Compound  Symmetry  Case  Functional  Remark  Result  observed
LiHgSn  P6₃/mmc  -  MACE-MPA-0 (machine-learned potential)  -  V/N 22.8 Å³ per atom  -
Os2P2NCl  Pc  -  DFT-LDA  -  V/N 13.6 Å³ per atom  -
AgCuAl3  P3m1  -  PET-OMat-S (machine-learned potential)  -  lowest zone-center optical phonon frequency (negative if imaginary) 86.72 cm-1  -
CsRbGeI₆  F4̄3m  -  PET-OMat-S (machine-learned potential)  without LO-TO splitting  ω_max(Γ) 152 cm-1  -
Ag6ZnSn  Pmm2  at 2.5 GPa  r2SCAN meta-GGA  -  d_max from Ag to its first coordination shell 3.038 Å; volume change -2.429 %  -
GeSSe  P3m1  -  DFT-LDA  without LO-TO splitting  ω_max(Γ) 356 cm-1  -
Co₂Ag  P4/mmm  -  MACE-MPA-0 (machine-learned potential)  -  lowest zone-center optical phonon frequency (negative if imaginary) -122.6 cm-1  -
ScNiBi  F4̄3m  same cell size and shape as YNiBi  GGA-PBE  -  net spin moment 0.00 μB per atom  -
ordered GaTe₀.₂₅Se₀.₇₅  P3̄m1  P3̄m1 configuration, 0% heteroatomic pairs  PET-OMAD-S+D3(BJ) (machine-learned potential)  -  ΔH_f -0.43 eV/atom  -
TaWMoSi₆  Cm  +1.5% shear deformation between [100] and [010]  r2SCAN meta-GGA  -  N(E) within ~0.2 eV of E_F 0.240 states/eV per atom  -
PdCd3  Pm-3m  -  GGA-PBE  -  V/N 19.3 Å³ per atom  -
L12 YPt₃  -  -  GGA-PBEsol  -  V/N 16.7 Å³ per atom  volume = 16.93 Å³/atom (diffraction)
wurtzite aluminium nitride  P6₃mc  uniaxial strain ε = +0.8% along [112̄0]  HSE06@PBE  -  calculated E_gap 5.48 eV  unstrained AlN (hexagonal, P63mc): band gap = 6.28 eV (0 K)
BaNiP2O7  P-1  -  PBE+U  -  net spin moment 0.18 μB per atom  -
Hf2ZrSi3N8  P1  -  GGA-PBEsol  -  harmonic average of the effective mass of holes over crystal directions 1.567 m0  -
Li₇NbO₆  R3  (101̄0) plane strained biaxially by +1%  HSE06@PBE  -  calculated E_gap 5.81 eV  -
L10 PdZn  P4/mmm  -2% uniaxial strain along [100]  MACE-MPA-0 (machine-learned potential)  without LO-TO splitting  ω_max(Γ) 179 cm-1  -
Li2NbPO6  R3  -  GGA-PBE  -  density ρ 3.930 g/cc; nearest-neighbor distance averaged over all atoms 1.821 Å; length of lattice vector a 4.958 Å; c 13.92 Å; average of the 6 shortest interatomic distances from the P site 1.744 Å  -
Ni₄Au₃Ag₂Sn₃  P3̄m1  -  MACE-MPA-0 (machine-learned potential)  -  elastic stiffness c44 18.14 GPa; Poisson's ratio from the Hill-averaged bulk and shear moduli 0.428; longitudinal sound speed in the polycrystalline material 3.371 km s⁻¹; polycrystalline transverse sound velocity 1.196 km s⁻¹; Debye temperature Θ_D from the average sound velocity 159.3 K  -
NbSiC₂  P3m1  -  PET-OMat-S (machine-learned potential)  -  bulk modulus B 185 GPa  -
C54-titanium disilicide  -  ε_biax = +3.6% in the (001) plane, all other strains zero  MACE-MPA-0 (machine-learned potential)  -  elastic strain energy 33.17 meV atom⁻¹; average in-plane stress (σ_xx + σ_yy)/2 (tensile > 0) 10.17 GPa  -
yttrium orthoniobate (YNbO₄)  P2₁  -  GGA-PBE  doubtful: it includes the strain energy of another functional's geometry  ΔH_f -3.06 eV/atom  -
niobium tetratelluride (NbTe₄)  P4/mcc  -  MACE-MPA-0 (machine-learned potential)  -  G_VRH 25.81 GPa; E_Hill 64.60 GPa; elastic stiffness c11 91.95 GPa; elastic stiffness c12 31.82 GPa; elastic stiffness c13 18.66 GPa; elastic stiffness c33 73.26 GPa  -
MnCoPtNi  Pmmm  -  r2SCAN meta-GGA  doubtful: it includes the strain energy of another functional's geometry  ΔH_f -0.30 eV/atom  -
ordered Hf₀.₅Zr₀.₅N  P4/mmm  -  rSCAN  -  N(E) within ~0.2 eV of E_F 0.299 states/eV per atom; ⟨v_F⟩ 10.40 10⁵ m/s  -
CuPd₂AuSn₂  P3̄m1  -  DFT-LDA  doubtful: it includes the strain energy of another functional's geometry  ΔH_f -0.23 eV/atom  -
RuNbO₄  Cmmm  -  MACE-MPA-0 (machine-learned potential)  -  G_VRH 58.80 GPa; E_Hill 160.9 GPa; Poisson's ratio from the Hill-averaged bulk and shear moduli 0.368; longitudinal sound speed in the polycrystalline material 6.783 km s⁻¹; polycrystalline transverse sound velocity 3.099 km s⁻¹; Debye temperature Θ_D from the average sound velocity 458.6 K  -
ordered In₀.₈Al₀.₂P₀.₄Sb₀.₆  R3m  (0001) plane strained biaxially by +1.5%  MACE-MPA-0 (machine-learned potential)  -  V/N 31.2 Å³ per atom  -
ordered Hf₀.₂₅Zr₀.₇₅S₂  R3̄m  -  CHGNet 0.3.0 (machine-learned potential)  -  V/N 20.4 Å³ per atom  -
α-elemental tin  -  -  r2SCAN meta-GGA  -  V/N 35.2 Å³ per atom  volume = 34.19 Å³/atom (diffraction)
zirconium(IV) carbide (ZrC)  P6₃mc  -  GGA-PBE  -  calculated E_gap 0.59 eV  -
vacancy-ordered double perovskite cesium chlorostannate  Fm3̄m  -  DFT-LDA  without LO-TO splitting  ω_max(Γ) 300 cm-1  highest zone-centre phonon = 308 cm⁻¹ (vacancy-ordered double perovskite, powder, Raman spectroscopy)